| crystal | symmetry | system | theory | remark | result | measured |
|---|---|---|---|---|---|---|
| Ba₄UN₄ | C2/m, no. 12 | - | r2SCAN | the magnetic order is undecided | max. atomic moment 0.05 μB; saturation magnetization 0.02 T; absolute value of the spin polarization at E_F 22 % | - |
| Ba₁₂PtAu₆ | R3̄, no. 148 | - | r2SCAN | - | calculated band gap 0.0 eV | - |
| Ba2CdAs2 | Cmc21 | - | r2SCAN | - | formation energy from the elements -1.2 eV atom⁻¹ | - |
| AgZn₂InTe₄ | I4̄2m, no. 121 | - | HSE06 | - | κ_ph(300 K) along a from HSE06 Boltzmann transport calculations 4.30 W m-1 K-1; b-axis lattice thermal conductivity at 300 K (HSE06, phonon BTE) 4.30 W m-1 K-1; κ_L along c at 300 K (HSE06, phonon BTE) 4.23 W m-1 K-1; MFP below which phonons contribute 50% of κ_lat at 300 K (HSE06, BTE) 128.0 nm; isotopically pure mean κ_L at 300 K (HSE06, BTE) 4.32 W m-1 K-1; Γ_4ph/Γ_total of heat-carrying phonons (HSE06, 300 K) 19.5 % | - |
| Ta₃WSe₂S₆ | Imm2, no. 44 | - | rev-vdW-DF2 | - | formation energy from the elements -1.0 eV atom⁻¹ | - |
| B3 beryllium selenide | - | temperature: 600 | r²SCAN+rVV10 | - | c-axis κ_lat at 600 K from first-principles Boltzmann transport (r²SCAN) 53.83 W m-1 K-1 | - |
| Mg₂Cd₃Se₅ | I4̄m2, no. 119 | - | ensemble Monte Carlo (on r²SCAN's valleys corrected by HSE06) | - | maximum electron drift velocity 1.77 10⁷ cm/s; electric field to reach 90% of the maximum electron drift velocity 36 kV/cm; Monte Carlo electron mobility along the field 510 cm²/(V s); electron v_avg from x = 0 to 50 nm under an applied field of 100 kV/cm 2.72 10⁷ cm/s | - |
| GaSiO₃ | P3̄1m, no. 162 | - | r²SCAN, intrinsic part, bands filled at 300 K | - | spin Hall conductivity σ_SH from the r2SCAN meta-GGA 0 ħ/e S/cm; SHC for spin along the spin-current direction (r2SCAN) 0 ħ/e S/cm | - |
| Sr₃CuFe₂O₈ | Pmm2, no. 25 | - | r²SCAN+U | - | shear modulus of elasticity 72 GPa; modulus of elasticity in tension 184 GPa | - |
| PuIn₂Bi | P4/mmm, no. 123 | - | r2SCAN | - | D_calc 10.55 g cm⁻³; E_compound − E_competing phases -17 meV/atom; energy of cohesion 3.03 eV atom⁻¹; Fermi-level density of states 0.62 per eV per atom | - |
| Cu(IO3)2 | P21 | - | r²SCAN+U, at 300 K with vibrations | - | mean atomic volume at T = 300 K including lattice vibrations from r2SCAN with a Hubbard U correction 15.03 Å^3/atom | - |
| Sr₂Ag₂NiO₂Se₂ | I4/mmm, no. 139 | temperature: 300 | Boltzmann equation in the hybrid HSE06 | - | mean ratio of phonon linewidth to phonon frequency at 300 K from the Boltzmann equation with HSE06 force constants 6.54 %; off-diagonal share of the lattice thermal conductivity at 300 K in an HSE06 BTE calculation 17.90 % | - |
| HgTeI | C2/m, no. 12 | - | r²SCAN+rVV10 | without LO-TO splitting | top zone-centre optical mode 170 1/cm | - |
| La4MgMo2O12 | P-1 | - | HSE06 | - | MFP below which phonons contribute 50% of κ_lat at 300 K (HSE06, BTE) 30.5 nm; four-phonon scattering rate normalized to the total rate for heat-carrying phonons at 300 K (BTE at the HSE06 level) 7.0 % | - |
| cristobalite-type boron arsenate | - | - | r²SCAN, Reuss's bound at 300 K | - | r2SCAN Reuss-averaged bulk modulus at 300 K 53.9 GPa | bulk modulus = 49 GPa (powder, high-pressure X-ray diffraction) |
| MgGa₂SnN₄ | Pmn2₁, no. 31 | temperature: 300, grain: 20 | HSE06 | - | κ_L along c at 300 K (HSE06, phonon BTE) 67.06 W m-1 K-1 | - |